In2NP (space group P3m1, no. 156)
functional: HSE06
calculated VBM–CBM gap: 0.0 eV

gamma-tin(II) fluoride (001) surface, t_film = 12.4 Å
functional: rSCAN
calculated VBM–CBM gap: 3.8 eV

ordered AlAs0.2Sb0.8 (space group R3m, no. 160)
functional: PBE
calculated VBM–CBM gap: 0.4 eV

cubic LAO (space group Pm-3m, no. 221)
functional: HSE06@PBE
calculated VBM–CBM gap: 5.2 eV
measured: LaAlO3 (amorphous): band gap 5.6 eV

AgZr2 (001) surface (space group I4/mmm, no. 139), t_film = 18.2 Å
functional: PBEsol
calculated VBM–CBM gap: 0.0 eV

Br2CdCl4Ge, two-dimensional crystal
functional: HSEsol
calculated VBM–CBM gap: 3.5 eV

Si2Sn (space group Imm2, no. 44)
functional: HSE06@PBE
calculated VBM–CBM gap: 0.8 eV

AsPTa (010) surface (space group C2/m, no. 12), t_film = 5.0 Å
functional: r2SCAN
calculated VBM–CBM gap: 0.0 eV

AuBiCuSn (space group P3m1, no. 156)
functional: PBE
calculated VBM–CBM gap: 0.0 eV

Li2NaO2Rb (100) surface (space group Pmn21, no. 31), t_film = 5.2 Å
functional: PBEsol
calculated VBM–CBM gap: 1.4 eV

HfS8Sn2Zr (space group Pm, no. 6), two-dimensional crystal, 2-layer-thick film
functional: LDA
calculated VBM–CBM gap: 1.1 eV

tin(IV) sulfide (110) surface (space group I-42d, no. 122), t_film = 12.2 Å
functional: HSE06@PBE
calculated VBM–CBM gap: 2.6 eV
measured: bulk SnS2 (CdI2 type, berndtite, P-3m1): band gap 2.2 eV

Y4AsPS3 (space group P-6m2)
functional: optB88-vdW
calculated VBM–CBM gap: 0.0 eV

SiO2, (001) film, about 7 Å thick, with Se for the outermost O
functional: HSE06@PBE
calculated VBM–CBM gap: 3.5 eV

ordered CdI1.5Cl0.5, two-dimensional crystal
functional: r2SCAN
calculated VBM–CBM gap: 2.7 eV

H2Cd2O2BrCl (space group P3m1), (11-20) surface, 3.7 Å film
functional: HSE06
calculated VBM–CBM gap: 4.8 eV

HfO4Sn (100) surface (space group P-421m, no. 113), t_film = 9.7 Å
functional: r2SCAN
calculated VBM–CBM gap: 2.9 eV

cotunnite-type lead(II) fluoride (001) surface, t_film = 15.3 Å
functional: HSE06@PBE
calculated VBM–CBM gap: 5.6 eV
measured: bulk PbF2 (cubic, Fm-3m): band gap 5.0 eV

CaO6PbZr2 (space group I-42m, no. 121)
functional: PBE0
calculated VBM–CBM gap: 5.4 eV

CaHfS3 (space group R32)
functional: PBE
calculated VBM–CBM gap: 1.7 eV

chalcopyrite AGSe
functional: PBE
calculated VBM–CBM gap: 0.2 eV
measured: band gap 1.8 eV

aluminum nitride, two-dimensional crystal
functional: LAK
calculated VBM–CBM gap: 3.2 eV

Hg4S3SeTe4Zn4 (space group Pm, no. 6)
functional: PBE
calculated VBM–CBM gap: 0.0 eV

Al2InN4Y (11-20) surface (space group P3m1, no. 156), t_film = 8.5 Å
functional: PBEsol
calculated VBM–CBM gap: 1.3 eV

GeRu (110) surface (space group Pm-3m, no. 221), t_film = 8.5 Å
functional: HSE06
calculated VBM–CBM gap: 0.0 eV
measured: bulk GeRu (B20 cubic, P213): band gap 0.15 eV (ceramic, electrical resistivity)

2H-AlAuO2 (11-20) surface, t_film = 7.3 Å
functional: HSE06@PBE
calculated VBM–CBM gap: 1.6 eV

ordered W0.75Mo0.25 (010) surface (space group Immm, no. 71), t_film = 6.7 Å
functional: r2SCAN
calculated VBM–CBM gap: 0.0 eV

ordered MgTe0.5S0.5 (space group P4/mmm, no. 123)
functional: HSE06@PBE
calculated VBM–CBM gap: 1.8 eV

hafnium oxysulfide (space group P213, no. 198)
functional: PBE0@PBE
calculated VBM–CBM gap: 4.8 eV

BiSbSeTe2, two-dimensional crystal
functional: HSE06@PBE
calculated VBM–CBM gap: 1.3 eV

wurtzite-derived zinc silicon nitride (010) surface, t_film = 9.4 Å
functional: PBEsol
calculated VBM–CBM gap: 2.5 eV

As3In4N (11-20) surface (space group R3m, no. 160), t_film = 6.1 Å
functional: PBEsol
calculated VBM–CBM gap: 0.4 eV